According to r2SCAN meta-GGA, HgMg₃S₄ (P4̄3m) has a net moment of 0.00 μB/atom.
According to r2SCANh, B-type O₃Sm₂ (remark: 4f levels left out) has a calculated band gap of 5.10 eV. In experiments on O3Sm2 (B-form, C2/m), the optical gap is 5.04 eV (film, 298 K, UV absorption edge).
According to r2SCAN+U, Ba₂MnO₃ (Pnma) has an energy above competing phases of 29 meV/atom.
At the r2SCAN+U level, NiAlO(AsO4) (P-1) shows a calculated band gap of 3.29 eV.
At the r2SCAN meta-GGA level, Ba₇Ir₂O₁₃ (P1) shows an energy of formation of -2.24 eV/atom.
At the r2SCAN meta-GGA level, the (10-13) surface of Ni2ZrSi (P63/mmc) shows a surface energy of 2.22 J/m2.
At the r2SCANh level, Cs₈GeHf₂O₃₅TeTi₁₁Zr₂ (P1) shows a calculated band gap of 3.28 eV.
According to r2SCAN+rVV10, Ba2TiGeO6 (Pm-3m) has a net moment of 0.00 μB/atom.
According to r2SCAN meta-GGA, Cl₄GdNa (P1̄) has a volume of 25.7 Å³/atom.
At the r2SCAN+rVV10 level, bromellite (BeO) shows a volume of 6.8 Å³/atom. Experimentally, BeO (P63mc) has a volume of 6.90 Å³/atom (diffraction).
According to r2SCAN+rVV10, Bi₃Lu₅S₁₂ (P2₁/m) has a shear modulus of 21 GPa and a Young's modulus of 52 GPa.
According to HSE06 hybrid DFT, B₂O₆SrTh (Pmc2₁) (remark: without LO-TO splitting) has a top optical phonon of 1420 cm-1.